Calculated properties

We ran DFT-PBE on rhombohedral PTO (R3m) and found that its calculated E_g (direct) is 2.509 eV.
We ran GLLB-SC on orthorhombic ordered Sn0.5Ge0.5Se0.5Te0.5 (Pmn2_1) (under uniaxial strain of +1.5% in the [100] direction, other dimensions fixed) (remark: doubtful) and found that its electron effective mass is 0.25 m_0.
When a nanosheet of tin disulfide is calculated with MACE-MPA-0 (machine-learned potential) (remark: without LO-TO splitting), the top zone-centre optical mode is 319 cm^-1.
We ran CHGNet 0.3.0 (machine-learned potential) on cubic Mn4CuMgO8 (F-43m) and found that its cell volume per atom is 11.1 Å3/atom.
When monoclinic VTi2ZrO8 (Cm) is calculated with DFT-PBE (remark: doubtful: it includes the strain energy of another functional's geometry), the E_form is -2.92 eV atom⁻¹.
When In2Ga2N3As (P3m1) (at 4 GPa) is calculated with r2SCAN+D3(BJ) (remark: doubtful: the k-mesh, or the interpolation on it, may be too coarse), the density of electronic states g(E) within roughly 0.2 eV on either side of the Fermi level is 0.173 states/eV per atom.
In experiments on AlGaO3 (alloy, R-3c), the band gap is 6.45 eV (film, XPS energy-loss onset). We ran DFT-PBE on monoclinic AlGaO3 (Cm) (at p = 10 GPa) and found that its calculated E_g is 3.32 eV.
When tetragonal NbRb3O8 (I-42m) (at the lattice parameters of K3NbO8) is calculated with DFT-PBE, the electron effective mass is 2.21 m_0.